Simulation summary

At the PET-MAD-S 1.6+D3(BJ) (machine-learned potential) level, C4H5BrN2O (P-1) shows an atomic volume of 10.8 A^3/atom. In the lab, C4H5BrN2O (P-1) shows a volume of 11.53 Å³/atom (293 K, diffraction).

According to DFT (r2SCAN), Co₃GaAl₂ (#139) (I4/mmm atomic arrangement with 67% mixed pairs) has an atomic volume of 11.3 A^3/atom.

At the hybrid DFT (HSE06) level, Mg2TaN3 (C2/c) (+0.75% uniaxial strain along [010]) shows an atomic volume of 12.2 A^3/atom.

At the DFT (PBEsol) level, BaCaGeS4 (P21/m) (-3% uniaxial strain along [100]) shows an atomic volume of 24.4 A^3/atom.

According to DFT (PBEsol), Ca₅Au₄Mg (#123) (ε_[001] = -1.2%, uniaxial) has an atomic volume of 24.1 A^3/atom.

According to PET-MAD-S 1.6 (machine-learned potential), Ti2NbWC3 (Cm) (+2.4% biaxial strain in the (001) plane) has an atomic volume of 12.0 A^3/atom.

According to rVV10, As₄SeS₂ (#166) has an atomic volume of 22.5 A^3/atom.

At the DFT (LDA) level, TaIrCo₄ (#216) ((001) biaxial strain, ε = -0.75%) (remark: doubtful) shows an atomic volume of 11.4 A^3/atom.

At the DFT (r2SCAN) level, BaSrMnZn₂As₂O₂ (#107) ((001) biaxial strain, ε = +1%) shows an atomic volume of 18.8 A^3/atom.

At the DFT (LDA) level, SnCd3S4 (Pm) shows an atomic volume of 24.3 A^3/atom.

At the SOGGA level, Ni₅CuGa₄ (#123) ((001) biaxial strain, ε = -1.6%) shows an atomic volume of 11.5 A^3/atom.

According to GAM, CaSbNO₂ (#140) has an atomic volume of 12.5 A^3/atom.